Computed values

| Formula | Space group | Theory | Calculated band gap E<sub>g</sub> [eV] | experiment |
|---|---|---|---|---|
| MgZrAs | P4/nmm | DFT-r2SCAN | 0.00 | - |
| Ba<sub>4</sub>YFe<sub>3</sub>O<sub>12</sub> | P-1 | DFT-HSE06 | 1.78 | - |
| MnCN2 | R-3m | GW (G0W0 from r2SCAN) | 3.68 | band gap = 3.4 eV (powder, 295 K, N K-edge X-ray emission and absorption) |
| fluoride garnet Na<sub>1.5</sub>Li<sub>1.5</sub>InF<sub>6</sub> | - | DFT-r2SCAN | 6.28 | - |
| Li<sub>2</sub>(BF<sub>4</sub>)F | I4<sub>1</sub>/amd | DFT-HSE06 | 10.09 | - |
| pyrite-type ZnSe<sub>2</sub> | Pa-3 | GW (G0W0 from r2SCAN) | 1.73 | - |
| PtAlCrO6 | P42nm | DFT-HSE06 | 0.00 | - |
| Ba<sub>8</sub>Cu<sub>3</sub>In<sub>4</sub>N<sub>5</sub> | Immm | r2SCAN+rVV10 | 0.00 | - |
| Ca<sub>3</sub>La<sub>2</sub>N<sub>4</sub> | C2/m | DFT-r2SCAN | 0.07 | - |
| CaY<sub>3</sub>Mn<sub>4</sub>O<sub>12</sub> | Pm | DFT-HSE06 | 0.00 | - |
| MgSnTe2 | R-3m | DFT-HSE06 | 0.00 | - |
| MgCo<sub>4</sub>Ge<sub>6</sub> | I-42m | DFT-r2SCAN | 0.00 | - |
| Pd<sub>2</sub>PtP | Pnma | DFT-r2SCAN | 0.00 | - |
| Tl<sub>2</sub>AuCl<sub>4</sub> | P4/mmm | DFT-HSE06 | 1.75 | - |
| BiFeO<sub>4</sub> | Cmmm | DFT-HSE06 | 1.26 | - |
| Ag<sub>3</sub>Sc<sub>3</sub>HfS<sub>8</sub> | C2/m | DFT-HSE06 | 2.04 | - |